Simulation summary

- ordered Si$_{0.25}$Ge$_{0.75}$ [P$\bar{4}$m2], +1.2% biaxial strain in the (001) plane: LDA (remark: without LO-TO splitting) highest Γ-point phonon frequency 397 cm-1
- HfTi$_2$N$_3$ [P$\bar{3}$m1]: MACE-MPA-0 (machine-learned potential) (remark: without LO-TO splitting) highest Γ-point phonon frequency 510 cm-1
- zinc blende indium monophosphide [F$\bar{4}$3m], -1.5% biaxial strain in the (001) plane: LDA (remark: without LO-TO splitting) highest Γ-point phonon frequency 315 cm-1 [measured: unstrained InP (zinc blende, F-43m): highest zone-centre phonon = 302 cm⁻¹ (confocal micro-Raman)]
- mercury(II) telluride [F$\bar{4}$3m], at 4 GPa: PET-OMat-S (machine-learned potential) (remark: without LO-TO splitting) highest Γ-point phonon frequency 122 cm-1 [measured: HgTe (zinc blende, F-43m): highest zone-centre phonon = 116 cm⁻¹ (film, 1.5 K, resonant Raman scattering)]
- Sr$_2$ZrHfO$_6$ [P4mm]: SevenNet-0 (machine-learned potential) (remark: without LO-TO splitting) highest Γ-point phonon frequency 764 cm-1
- InLiO [P4/mmm]: MACE-MPA-0 (machine-learned potential) (remark: without LO-TO splitting) highest Γ-point phonon frequency 362 cm-1
- TaTiN$_2$ [P$\bar{6}$]: PET-OMAD-S (machine-learned potential) (remark: without LO-TO splitting) highest Γ-point phonon frequency 713 cm-1
- SnGe3 [P63mc], +0.5% biaxial strain in the (0001) plane: GFN1-xTB (tight binding) (remark: without LO-TO splitting) highest Γ-point phonon frequency 239 cm-1
- MgZnSi$_2$O$_6$ [R3]: MACE-MPA-0+D3(BJ) (machine-learned potential) (remark: without LO-TO splitting) highest Γ-point phonon frequency 771 cm-1
- Bi$_2$RuFeO$_6$ [R3]: MACE-MPA-0 (machine-learned potential) (remark: without LO-TO splitting) highest Γ-point phonon frequency 394 cm-1
- MgZnO2 [R3m], +1.5% biaxial strain in the (0001) plane: rigid-ion Morse (force field) (remark: without LO-TO splitting) highest Γ-point phonon frequency 634 cm-1
- ordered In$_{0.75}$Ga$_{0.25}$Sb [P$\bar{4}$3m]: PBE (remark: without LO-TO splitting) highest Γ-point phonon frequency 183 cm-1